DFT results

Crystal  Symmetry  System  Theory  Remark  Result  observed
PtPdNi4  R-3m  -  PBE  -  formation energy 0.31 eV/atom  -
nickel bismuth hafnium oxide NiBi$_2$HfO$_6$  No. 146  -  r2SCAN  doubtful  hole mass (harmonic mean over directions) 1.726 m_e  -
NbTaScLaO$_8$  No. 3  -  MACE-MPA-0 (machine-learned potential)  -  lowest optical phonon at the zone centre (negative if imaginary) 70.65 cm⁻¹  -
BaSrBi  I4/mmm  -2% biaxial strain in the (001) plane  PBE  -  calculated band gap 0.00 eV  -
calcite-type nickel carbonate  -  -0.5% biaxial strain in the (0001) plane  r2SCAN  -  volume 8.9 Å³/atom  unstrained NiCO3 (R-3c): volume = 8.98 Å³/atom (diffraction)
copper zinc titanium selenide Cu$_2$ZnTiSe$_4$  No. 121  -  PET-MAD-S 1.6 (machine-learned potential)  -  lowest optical phonon at the zone centre (negative if imaginary) 63.01 cm⁻¹  -
gallium aluminum arsenide GaAl$_2$As$_3$  No. 156  -1.2% biaxial strain in the (0001) plane  PBEsol  -  strain normal to the (0001) plane 0.649 %  -
Pd$_3$Pt$_2$Ge$_2$Si$_3$  No. 156  at 5 GPa  r2SCAN  -  lattice constant a 3.632 Å; lattice constant c 14.23 Å; density 9.589 g/cm³; mean distance to the nearest neighbour 2.437 Å; shortest distance from Si to its first shell of neighbours 2.303 Å; longest distance from Si to its first shell of neighbours 2.807 Å  -
germanium difluoride (GeF$_2$)  No. 62  +1.5% biaxial strain in the (001) plane, other dimensions held  revPBE+D3(BJ)  -  mean electron effective mass 1.07 m_e  -
CoCu2Al2  R3m  -  EAM (force field)  -  elastic constant C44 30.12 GPa; Poisson's ratio (Hill average) 0.344; longitudinal speed of sound in a polycrystal 4.616 km/s; transverse speed of sound in a polycrystal 2.251 km/s; elastic Debye temperature 315.3 K  -
MnBi2Te4  R-3m  +1.5% uniaxial strain along [11-20]  PET-OMat-S+D3(BJ) (machine-learned potential)  not the ground state  volume 30.8 Å³/atom  unstrained MnBi2Te4 (R-3m): volume = 31.69 Å³/atom (diffraction)
ordered Ge$_{0.375}$Si$_{0.625}$  No. 8  +3% uniaxial strain along [100]  LDA  -  volume 21.0 Å³/atom  -
Ga$_3$InN$_3$Sb  No. 156  -1.6% biaxial strain in the (0001) plane  rVV10  -  volume 16.2 Å³/atom  -
ordered Ge$_{0.75}$Sn$_{0.25}$  No. 65  -  PBEsol  -  density of states within about 0.2 eV of the Fermi level 0.438 states/eV per atom  -
cadmium bromide (CdBr$_2$)  -  2D slab  PBEsol  -  ionization energy 7.19 eV  -
Nb$_2$TaZrHfN$_5$  No. 44  +1.2% shear strain between [001] and [100]  PBE  -  density of states within about 0.2 eV of the Fermi level 0.390 states/eV per atom; energy relative to the unstrained cell 0.998 meV/atom; shear stress 2.394 GPa  -